Formula	Symmetry	Case	Theory	Mean atomic volume [A^3/atom]	experiment
orthorhombic AuAlHf$_{2}$O$_{6}$	Pmm2	at 5 GPa	DFT (PBEsol)	12.5	-
L12 Pt3Sn	Pm-3m	at 6 GPa	DFT (PBE)	16.2	Pt3Sn (Pm-3m) at ambient pressure: volume 16.00 Å³/atom (diffraction)
tetragonal Cs$_{2}$PbSnI$_{6}$	P4/m	-	DFT (PBEsol)	46.2	-
hexagonal HfNbB$_{4}$	P6/mmm	-	WC	9.5	-
HfAu2	I4/mmm	-	PET-OMat-S (machine-learned potential)	18.7	-
tetragonal Tl$_{2}$MnGeTe$_{4}$	I$\bar{4}$2m	-	SevenNet-0 (machine-learned potential)	32.5	volume 30.70 Å³/atom (175 K, diffraction)
trigonal SnSi$_{2}$CGe$_{2}$	P3m1	-	rev-vdW-DF2	18.4	-
hcp Zr	-	-	TPSS	23.0	volume 23.28 Å³/atom (diffraction)
hexagonal Ru$_{2}$Si	P6$_{3}$/mmc	at 3 GPa	MACE-MPA-0 (machine-learned potential)	13.1	-
sphene (CaTiSiO$_{5}$)	C2/c	+3% biaxial strain in the (100) plane	rigid-ion Morse (force field)	12.2	unstrained CaTiSiO5 (C2/c): volume 11.45 Å³/atom (diffraction)
tetragonal HfTiO$_{4}$	P$\bar{4}$m2	at 3 GPa	MACE-MPA-0 (machine-learned potential)	10.5	-
Cu4OCl2	I4/mmm	at 6 GPa	PET-OMat-S (machine-learned potential)	14.0	-